Calculated properties

Crystal; Space group; System; observed; Method; Remark; Volume [A^3/atom]
ordered Cd₀.₆₂₅Hg₀.₃₇₅S; P3m1; biaxial ε∥ = -0.8%, (11-20) plane; -; Stillinger-Weber (force field); -; 24.7
Ta2NbB6; R-3m; -; -; PET-OMat-S (machine-learned potential); -; 9.3
Ru₄Rh₂NiAl₇; C2/m; -; -; DFT (r2SCAN); -; 13.0
rock-salt ZnS; Fm-3m; -; ZnS (16-layer polytype, P63mc): volume 19.78 Å³/atom (diffraction); MACE-MPA-0 (machine-learned potential); -; 16.5
hafnium trisulfide; P2₁/m; +1.5% axial strain in the [100] direction; -; DFT-LDA; -; 19.0
Sn3Si2C3; Fmm2; -; -; DFT (PBEsol); -; 16.8
Mg₂PdAl; P4/mmm; -3.6% axial strain in the [100] direction; -; EAM (force field); -; 18.5
MgPb₃S₃Se; R3m; biaxial ε∥ = +3%, (0001) plane; -; DFT (r2SCAN); -; 25.8
Bi₃SbSe₂Te₄; Pm; biaxial ε∥ = -1%, (010) plane; -; rev-vdW-DF2; -; 31.9
hexagonal MnNiSi; -; at 6 GPa; -; HISS; doubtful; 12.0
Fe₂AlGe; P4/mmm; P4/mmm-type order, 67% pairs of dissimilar atoms; -; DFT (PBEsol); -; 11.4
tetrafluorosilane; C2/c; -; SiF4 (I-43m): volume 15.83 Å³/atom (diffraction); PET-MAD-S 1.6+D3(BJ) (machine-learned potential); -; 14.1
KAgCl3; R-3c; -; -; DFT (PBEsol); -; 24.8
HgGe2O5; P-1; -; -; DFT (r2SCAN); -; 11.8
PbSn₂ZnTe₄; Pmm2; at 1.5 GPa; -; DFT (r2SCAN); -; 30.4
Nb₁₁Ta; Cmmm; at 3 GPa; -; DFT (PBEsol); -; 17.3
Cd3Ag2Zn; Cmmm; -; -; DFT (r2SCAN); doubtful; 18.5
ScNi₄Co; F-43m; -; -; SevenNet-l3i5 (machine-learned potential); -; 12.5
Mn₃As; Cmcm; -; -; MACE-MPA-0 (machine-learned potential); not the ground state; 12.8
PtPd₂Zn₆; C2/m; biaxial ε∥ = -2.25%, (001) plane; -; DFT (PBEsol); -; 13.7
AgAlSe2; P3m1; -; AgAlSe2 (I-42d): volume 23.83 Å³/atom (diffraction); PET-MAD-S 1.6 (machine-learned potential); -; 21.4
HoCsSe₂; R-3m; -; -; PET-OMat-S (machine-learned potential); -; 32.7
ZrSiC₂; P3m1; -; -; DFT (PBEsol); -; 13.2
TiCo2PtAl2; Amm2; -; -; EAM (force field); doubtful: it relaxed to a cell whose proportions differ from the given one's by over 8%; 14.4